Computed values

According to SCAN, Li3AsO4 (Pmn21) (+2.4% uniaxial strain along [001]) has a calculated smallest direct gap of 4.778 eV.

At the PBEsol level, InAlAsSb (Pmm2) (remark: without LO-TO splitting) shows a top optical phonon of 323 cm⁻¹.

According to AM05, NbVN2 (P4/mmm) (remark: doubtful) has a spin polarisation near the Fermi level of 13.53 % and a largest spin moment on one atom of 0.495 μB.

According to PBEsol, ordered In₀.₅Ga₀.₅N (Cm, #8) has a shear modulus (Hill average) of 73.76 GPa and a Young's modulus (Hill average) of 191.3 GPa.

At the PET-OMat-S (machine-learned potential) level, Hf₂WMo₂C₅ (R3̄m, #166) shows a shear modulus (Hill average) of 162.9 GPa, a Young's modulus (Hill average) of 411.3 GPa, an elastic constant C11 of 490.6 GPa, an elastic constant C12 of 169.6 GPa, an elastic constant C13 of 205.6 GPa and an elastic constant C33 of 456.6 GPa.

At the LDA level, WNbS3Te (P3m1) (remark: doubtful: it includes the strain energy of another functional's geometry) shows an energy of formation of -0.87 eV per atom.

According to HSE06@PBE, wurtzite indium phosphide (P6₃mc, #186) has a calculated band gap of 1.30 eV. Experimentally, InP (P63mc) has a band gap of 1.42 eV (nanostructure, 300 K, photoluminescence).

According to LDA, PbZnSe2 (I4/mcm) (remark: doubtful: it includes the strain energy of another functional's geometry) has an energy of formation of -0.46 eV per atom.

At the AM05 level, AlB2-type lutetium diboride (-1% biaxial strain in the (0001) plane) shows a density of states within about 0.2 eV of the Fermi level of 0.301 states/eV per atom and a mean Fermi velocity of 6.884 10⁵ m/s.

At the PBE level, RuNiGe2 (P4/mmm) (+3.6% shear strain between [110] and [001]) shows a density of states within about 0.2 eV of the Fermi level of 0.545 states/eV per atom, a mean Fermi velocity of 3.993 10⁵ m/s, an energy relative to the unstrained cell of 1.571 meV/atom and a shear stress of 1.093 GPa.

According to PBE+D3(BJ), In₄Ga₄SSe₇ (P3m1, #156) (at 4 GPa) has a volume of 23.9 Å³ per atom.

At the PBE level, Ni₂AlO₄ (Fd3̄m, #227) shows an energy of formation of -1.47 eV per atom.

According to PBEsol, Co₂PtNi₂ (R3̄m, #166) (+0.8% biaxial strain in the (0001) plane) has a density of states within about 0.2 eV of the Fermi level of 1.256 states/eV per atom, a spin polarisation near the Fermi level of -74.17 %, a largest spin moment on one atom of 1.782 μB and a mean in-plane stress, positive in tension of 4.001 GPa.

According to mBJ, GeHf5N8 (I-4) has a hole mass (harmonic mean over directions) of 1.691 m_e.

According to r2SCAN, LaSO (Cmce, #64) (-2.25% biaxial strain in the (001) plane) has a longest distance from La to its first shell of neighbours of 2.413 Å and a strain normal to the (001) plane of 1.684 %.

According to r2SCAN, TiNb₃O₈ (Immm, #71) (-3% biaxial strain in the (001) plane, other dimensions held) has a calculated band gap of 0.00 eV.

At the r2SCAN level, monoclinic BaBiO3 (C2/m) (-0.5% uniaxial strain along [010]) shows a lattice constant a of 10.65 Å, a lattice constant b of 6.119 Å, a lattice constant c of 6.219 Å, a density of 7.921 g/cm³, a mean distance to the nearest neighbour of 2.258 Å and a shortest distance from Bi to its first shell of neighbours of 2.124 Å. Experimentally, BaBiO3 (perovskite, C2/m) has a = 4.354 Å (pseudo-cubic cell parameter of monoclinic crystal, powder x-ray diffraction, on the paper's own axes). Experimentally, unstrained BaBiO3 (orthorhombic) has a density of 7.88 g/cm³.

At the PBEsol level, Mg2CdZnO4 (Pm) shows a mean electron mass of 0.22 electron masses.

According to PBE, beta-molybdenum disilicide has a shear modulus (Hill average) of 150.0 GPa, a Young's modulus (Hill average) of 362.6 GPa, an elastic constant C11 of 406.6 GPa, an elastic constant C12 of 73.37 GPa, an elastic constant C13 of 124.1 GPa and an elastic constant C33 of 415.4 GPa. When MoSi2 (I4/mmm) is measured, the Young's modulus is 407 GPa. When MoSi2 (tetragonal, I4/mmm) is measured, the shear modulus is 166.5 GPa (about 96% dense, 6.041 g/cc).

According to HSE06, a two-dimensional (2D) nanosheet of ordered VSe₁.₅Te₀.₅ (remark: doubtful: the run may have ended in a false, metastable or unconverged electronic or spin state) has an ionization potential of 5.37 eV.

According to PET-OMAD-S (machine-learned potential), SiIn (F4̄3m, #216) has a volume of 27.1 Å³ per atom.

At the LDA level, Pt₂Al₃ (P3̄m1, #164) shows a density of states within about 0.2 eV of the Fermi level of 0.177 states/eV per atom.

According to PET-MAD-S 1.6+D3(BJ) (machine-learned potential), InSc2N3 (Immm) has a shear modulus (Hill average) of 132.3 GPa and a Young's modulus (Hill average) of 324.7 GPa.

At the PBEsol level, YAl₂Si₂ (P3̄m1, #164) (at 2 GPa) shows a density of states at the Fermi level of 0.320 states/eV per atom.